With MACE-MPA-0 (machine-learned potential), we obtain for Y2Sc2AlInP6 (P2/m) (remark: without LO-TO splitting) an ω_max(Γ) of 328 cm^-1. Calculations on AgTaN2 (No. 166) with PET-OMAD-S (machine-learned potential) (remark: without LO-TO splitting) yield an ω_max(Γ) of 637 cm^-1. Calculations on Ba2HfTe4 (No. 139) with MACE-MPA-0 (machine-learned potential) (remark: without LO-TO splitting) yield an ω_max(Γ) of 173 cm^-1. Calculations on LuScSi2O7 (No. 5) with MACE-MPA-0 (machine-learned potential) (remark: without LO-TO splitting) yield an ω_max(Γ) of 1064 cm^-1. Calculations on magnesium metasilicate (No. 44) with rigid-ion Morse (force field) (remark: without LO-TO splitting) yield an ω_max(Γ) of 954 cm^-1. In experiments on MgSiO3 (R-3), the highest zone-centre phonon is 802 cm⁻¹ (powder, 293 K, Raman spectroscopy). With GGA-PBE, we obtain for ordered Hg0.5Cd0.5Se0.5Te0.5 (No. 160) (remark: without LO-TO splitting) an ω_max(Γ) of 149 cm^-1. With GGA-PBEsol, we obtain for orthorhombic tridymite (silicon(IV) oxide) (No. 20) (+3% strain applied along the [010] axis) (remark: without LO-TO splitting) an ω_max(Γ) of 1236 cm^-1. In the lab, unstrained SiO2 (rutile (stishovite), P42/mnm) shows a highest zone-centre phonon of 967 cm⁻¹ (Raman scattering). With bond-order (force field), we obtain for wurtzite cadmium(II) selenide ((0001) biaxial strain, ε = +1.2%) (remark: without LO-TO splitting) an ω_max(Γ) of 224 cm^-1. With GGA-PBEsol, we obtain for ordered Na0.5Li0.5AlO2 (No. 20) (remark: without LO-TO splitting) an ω_max(Γ) of 854 cm^-1. With PET-OMAD-S (machine-learned potential), we obtain for ordered Sn0.25Ge0.75S (No. 8) (remark: without LO-TO splitting) an ω_max(Γ) of 279 cm^-1. Calculations on Hg3S2Se (No. 164) (lattice fixed to that of Pb3S2Se) with PET-OMAD-S (machine-learned potential) (remark: without LO-TO splitting) yield an ω_max(Γ) of 115 cm^-1. With GGA-PBE, we obtain for Zr3GeO8 (No. 65) (remark: without LO-TO splitting) an ω_max(Γ) of 756 cm^-1.